DFT results

GdPd2Si2 (space group I4/mmm, tetragonal) / optPBE-vdW / volume per atom 18 Å³ per atom
C6H8P2O4S (space group P2_1/m, monoclinic) / HSE06+D3 (remark: doubtful: two programs disagree under rVV10) / lattice parameter along the a axis 6.998 Å / cell length b 6.634 Å
RhLi7 (space group Fm-3m, cubic) / optB88-vdW / volume per atom 15 Å³ per atom
In3GaTe2S2 (space group F222, orthorhombic), P = 1.5 GPa / rSCAN / calculated band-gap energy 0.0 eV
MgCd3ZnS3Se2 (space group P1, triclinic), P1 ordered phase, 47% dissimilar pairs / DFT (r2SCAN) / formation energy from the elements -1.0 eV per atom
tetradymite-type Sb2SeTe2 / vdW-DF3-opt2 / volume per atom 31 Å³ per atom [lab value: volume = 30.32 Å³/atom (302 K, diffraction)]
gamma-PbGe4O9 / MACE-MPA-0 (machine-learned potential) / bulk modulus B0 106 GPa
Ag2HgSiS2Te2 (space group Aem2, orthorhombic) / DFT-LDA / calculated lowest direct band-gap energy E_dir 0.661 eV
InWN3 (space group Pmc2_1, orthorhombic), +3% biaxial strain in (001), no Poisson relaxation / r2SCANh / threshold energy for strong absorption (10 per micrometer) 2.392 eV / reflectance at 589 nm 35.71 % / refractive index n (λ = 589 nm) 3.954 / 589 nm extinction coefficient 0.241 / refractive index n (λ = 193 nm) 2.109 / 193 nm extinction coefficient 1.922
SnTe2 (space group P6_3mc, hexagonal), uniaxial strain ∥ [0001]: +3%, transverse dimensions constant / HSE06+D3(BJ) / electronic DOS in a window of about ±0.2 eV centered on the Fermi energy 0.233 states/eV per atom
SrAg3Al2 (space group P6/mmm, hexagonal) / hybrid DFT (HSE06) / volume per atom 21 Å³ per atom
NiCo2Ge2 (space group P4/mbm, tetragonal), P = 5 GPa / DFT (r2SCAN) / change in cell volume -2.386 %
SrCuTeO6 (space group P312, trigonal) / PBEsol+DMFT / largest screened d-shell local moment in the paramagnetic phase 0.282 Bohr magnetons / largest equal-time local magnetic moment of any d shell 0.987 Bohr magnetons / effective mass enhancement 1.293
Co3Ti2Si (space group P-3m1, trigonal) / PET-OMat-S (machine-learned potential) / GH 89.65 GPa / E_VRH 230.8 GPa / single-crystal elastic constant C11 311.4 GPa / single-crystal elastic constant C12 119.1 GPa / single-crystal elastic constant C13 117.8 GPa / single-crystal elastic constant C33 295.4 GPa
InMgSb (space group R3m, rhombohedral), (0001)-plane biaxial strain: -1.2% / DFT (r2SCAN) / out-of-plane strain normal to (0001) 1.267 %
Hf2WS2Se4 (space group P3m1, trigonal), -2.4% axial strain in the [1-100] direction / rev-vdW-DF2 / strain averaged over the two transverse directions 0.626 %
MgZnS2 (space group P-4m2, tetragonal), +1.5% biaxial strain in (001), no Poisson relaxation / SCAN / calculated lowest direct band-gap energy E_dir 3.069 eV
TiIr2Ga (space group I4/mmm, tetragonal), -3% axial strain in the [001] direction / DFT (r2SCAN) / electronic DOS in a window of about ±0.2 eV centered on the Fermi energy 0.236 states/eV per atom / average electron speed at the Fermi level 7.151 10⁵ m/s / energy relative to the unstrained structure 10.62 meV per atom / stress along the uniaxial loading direction (positive for tension) -8.094 GPa
MgGeZn2O4 (space group I-42m, tetragonal) / DFT (PBEsol) / volume per atom 13 Å³ per atom
Cr5Fe3 (space group Cmmm, orthorhombic) / DFT (r2SCAN) (remark: doubtful) / formation energy from the elements 0.2 eV per atom
Ag3Ga (space group Pm-3m, cubic) / PET-OMAD-S (machine-learned potential) / bulk modulus B0 99 GPa
ReMoO6 (space group P4/mmm, tetragonal) / DFT (PBEsol) / calculated band-gap energy 0.0 eV
Zr2RhNiCu2In2 (space group P-4m2, tetragonal) / PET-OMat-S (machine-learned potential) / bulk modulus B0 131 GPa
Gd2S2Te (space group P-3m1) / DFT (PBEsol) / net magnetic moment μ 2.8 Bohr magnetons per atom